DFT results

## LuAuOS in Cmme, No. 67
DFT (PBEsol) results
heat of formation: -1.9 eV atom⁻¹

## Mn3Ga in Pmm2, No. 25, pressure: 4 GPa
BEEF-vdW results
density of states N(E) averaged over approximately E_F ± 0.2 eV: 1.051 states/eV per atom
average band velocity magnitude at E_F: 1.804 10⁵ m/s
spin polarization near the Fermi level: 10.43 %
highest spin moment of any atom: 3.079 μB
lab value: Mn3Ga (I4/mmm) at ambient pressure: ordered moment 3 μB (powder, for Mn, neutron diffraction)

## CuAg in P21/m, No. 11
r2SCAN meta-GGA results
shear sound speed (polycrystalline): 1.565 km/s
θ_D from elastic constants: 216.9 K

## PdSiSe3 in C2/m, No. 12, uniaxially strained by -1% along [100]
rev-vdW-DF2 results
directional harmonic mean hole mass ⟨1/m_h*⟩⁻¹: 1.427 m_0
elastic strain energy: 0.210 meV/atom
stress along the uniaxial loading direction (positive for tension): -0.252 GPa

## ZrVN2 in P3m1, No. 156, +2% biaxial strain parallel to (0001), zero out-of-plane strain
DFT (PBEsol) results
calculated energy gap: 0.0 eV

## MgSc2HfN4 in P2/m, No. 10
r2SCAN meta-GGA results
remark: doubtful: two programs disagree under PBEsol
589 nm extinction coefficient: 0.717

## SrZnO2 in R-3m, -1% biaxial strain in the (10-10) plane
TASK results
calculated min. direct gap: 4.431 eV
lab value: SrZnO2 (Pnma): band gap 3.95 eV (nanostructure, optical absorption edge)

## V4Fe2NiPtSn4 in I-4, No. 82, constrained to the Nb4Fe2NiPtSn4 lattice
HSE06 hybrid DFT results
calculated min. direct gap: 1.191 eV
elastic stiffness constant C11: 192.4 GPa
elastic stiffness constant C12: 73.23 GPa
elastic stiffness constant C13: 68.63 GPa
elastic stiffness constant C33: 200.1 GPa
elastic stiffness constant C44: -5.40 GPa

## Hf6CN5 in C2/m, No. 12
DFT (PBEsol) results
unit-cell edge length a: 13.92 Å
unit-cell parameter b: 3.189 Å
c-axis lattice parameter: 6.375 Å
calculated density: 13.90 g/cc
nearest-neighbor distance averaged over all atoms: 2.237 Å
cell angle beta (conventional cell): 103.3 degrees

## PrAlH6 in R-3m, No. 166
HSE06 hybrid DFT results
calculated energy gap: 3.3 eV

## Ge3Cl8 in F-43c, No. 219, pressure: 6 GPa
GW (G₀W₀@PBE) results
calculated min. direct gap: 6.083 eV

## MnGeSe4 in P2/m, spins ferromagnetic
v2-sregTM results
magnetic moment per atom: 0.5 μB/atom

## In3Y4BN8 in P3m1, No. 156, pressure: 5 GPa
HSE06 hybrid DFT results
unit-cell edge length a: 3.584 Å
c-axis lattice parameter: 21.89 Å
calculated density: 5.612 g/cc
nearest-neighbor distance averaged over all atoms: 2.066 Å
shortest bond length from In to its first coordination sphere: 2.120 Å
largest In–ligand distance in the first coordination shell: 2.341 Å

## KLaIn2Cl6 in R3
B3PW91 results
average volume per atom: 37 Å^3/atom

## SrCaSb4O8 in Cm, No. 8
rev-vdW-DF2 results
average volume per atom: 17 Å^3/atom

## A15 Nb3Sn in Pm-3n, No. 223, uniaxially strained by +1.6% along [001]
r2SCAN meta-GGA results
average volume per atom: 19 Å^3/atom
lab value: unstrained Nb3Sn (Pm-3n): volume 18.42 Å³/atom (diffraction)

## Rb2MoBr5I in I4mm
r2SCAN meta-GGA results
density of states N(E) averaged over approximately E_F ± 0.2 eV: 0.307 states/eV per atom
spin polarization near the Fermi level: 100 %
highest spin moment of any atom: 1.743 μB

## HgMgSe2 in Cmc21, No. 36
HSE06 hybrid DFT results
calculated energy gap: 1.6 eV

## Ba2UMnS6 in Fm-3m, No. 225, uniaxially strained by +0.5% along [110]
HSE06 hybrid DFT results
highest spin moment of any atom: 4.221 μB

## CH3N3O2Se in P-1, No. 2, (010) in-plane biaxial strain of +0.8%
r2SCAN+D3(BJ) results
remark: doubtful
effective mass of electrons: 3.41 m_0

## CuSnBiSb in Pm, No. 6
MACE-MPA-0 (machine-learned potential) results
remark: without LO-TO splitting
ω_max(Γ): 190 cm^-1

## Cu3Ni3Sn2 in Pm, No. 6
DFT (PBEsol) results
average volume per atom: 13 Å^3/atom

## Y3Fe2B2N3 in I4/mmm, No. 139, AFM, alternating (101) planes
r2SCAN meta-GGA results
average volume per atom: 12 Å^3/atom

## Ba2CoNiSb2 in P-6m2, No. 187
HSE06 hybrid DFT results
remark: doubtful
lowest Γ-point phonon frequency excluding acoustic modes (imaginary reported as negative): -322.3 cm^-1

## Nb2BiS6 in C2/m, No. 12, (001) in-plane biaxial strain of -1%
r2SCAN-L results
density of states N(E) averaged over approximately E_F ± 0.2 eV: 0.158 states/eV per atom

## InAl2GaAs2Bi2 in Cm, No. 8
mBJ results
median optical transition energy E_med: 3.430 eV

## TaPtSe4 in P2/m, No. 10, pressure: 1 GPa
DFT-LDA results
density of states N(E) averaged over approximately E_F ± 0.2 eV: 0.523 states/eV per atom

## SnSi4C in P3m1, No. 156
r2SCAN+rVV10 results
average volume per atom: 18 Å^3/atom

## Si2H2Cl4 in P21/c, No. 14, uniaxially strained by +0.5% along [001]
HSE06 hybrid DFT results
remark: doubtful
directional harmonic mean hole mass ⟨1/m_h*⟩⁻¹: 6.807 m_0

## TaNbIr6 in P-6m2, No. 187, (0001) in-plane biaxial strain of +1.5%
TPSS results
density of states N(E) averaged over approximately E_F ± 0.2 eV: 0.375 states/eV per atom

## C10H24Cu2N4O8 in P-1, at 2 GPa
HSE06+D3(BJ) results
remark: not the ground state; doubtful
directional harmonic mean hole mass ⟨1/m_h*⟩⁻¹: 2.247 m_0

## MoMnAs in P4/nmm, +3% uniaxial strain along [100]
PET-OMat-S (machine-learned potential) results
average volume per atom: 16 Å^3/atom